DFT results

AlSbO4 (space group No. 65) / PET-MAD-S 1.6+D3(BJ) (machine-learned potential) / directionally averaged lattice thermal conductivity κL at room temperature 44.73 W/m·K / average lattice thermal conductivity of the isotopically pure crystal at room temperature 45.20 W/m·K
ordered Mg0.5Zn0.5Te (space group No. 115), +1.5% biaxial strain in the (100) plane, other dimensions held / GLLB-SC / calculated minimum direct band gap 2.451 eV
MgGeN2 (space group No. 160), +1% uniaxial strain along [0001] / PBEsol / lowest zone-centre optic mode frequency (negative when imaginary) 150.6 cm⁻¹ / directionally averaged lattice thermal conductivity κL at room temperature 46.88 W/m·K / κph(300 K) perpendicular to the c axis 54.00 W/m·K / phonon thermal conductivity along the c-axis at room temperature 32.64 W/m·K / average lattice thermal conductivity of the isotopically pure crystal at room temperature 52.74 W/m·K
enargite-type Cu3PS4, -1.6% biaxial strain in the (001) plane / r²SCAN (remark: without LO-TO splitting) / highest Γ-point phonon frequency 511 cm⁻¹ [lab value: unstrained Cu3PS4 (Pmn21): highest zone-centre phonon = 539 cm⁻¹ (298 K, A' mode, IR and Raman)]
alpha-Li2O, +4.5% uniaxial strain along [111] / PBEsol (remark: without LO-TO splitting) / highest Γ-point phonon frequency 527 cm⁻¹ [lab value: unstrained Li2O (antifluorite, Fm-3m): highest zone-centre phonon = 520 cm⁻¹ (powder, Raman spectroscopy)]
RbLi2ScAs2 (rubidium lithium scandium arsenide) (space group No. 164) / MACE-MPA-0 (machine-learned potential) / lowest zone-centre optic mode frequency (negative when imaginary) 48.85 cm⁻¹
As4SiS8 (space group F-43m), at 1 GPa / PET-MAD-S 1.6 (machine-learned potential) / mean atomic volume 21.8 A^3/atom
Na2HgSiS3Se (space group No. 8), on the lattice of Ag2HgSiS3Se / GW (G0W0 from PBE) / calculated VBM–CBM gap 2.35 eV
TaS (tantalum sulfide) (space group No. 194) / HSEsol / DOS within ~0.2 eV of EF 0.462 states/eV per atom / average electron speed at the Fermi level 7.675 10⁵ m/s
ZrRhPdAu intermetallic (space group No. 47), +1.6% uniaxial strain along [010] / HSE06 / calculated VBM–CBM gap 0.00 eV
NbNi5 intermetallic (space group No. 65) / mBEEF / heat of formation -0.16 eV per atom
CsLaS2O8 (space group No. 164) / LDA / me* 1.03 m0
ZnCu3 intermetallic (space group No. 225) / HSE06 / lowest zone-centre optic mode frequency (negative when imaginary) 149.3 cm⁻¹
CoFBr (space group No. 11) / rVV10 / mean atomic volume 17.9 A^3/atom
Li5InO4 (lithium indium oxide) (space group No. 10) / PBEsol / lowest zone-centre optic mode frequency (negative when imaginary) 146.0 cm⁻¹
thortveitite-type Lu2Si2O7 / r²SCAN / mean high-frequency relative permittivity 3.102 / directionally averaged long-wavelength refractive index 1.761 [lab value: Lu2Si2O7 (C2/m): refractive index = 1.74 (Ce-doped)]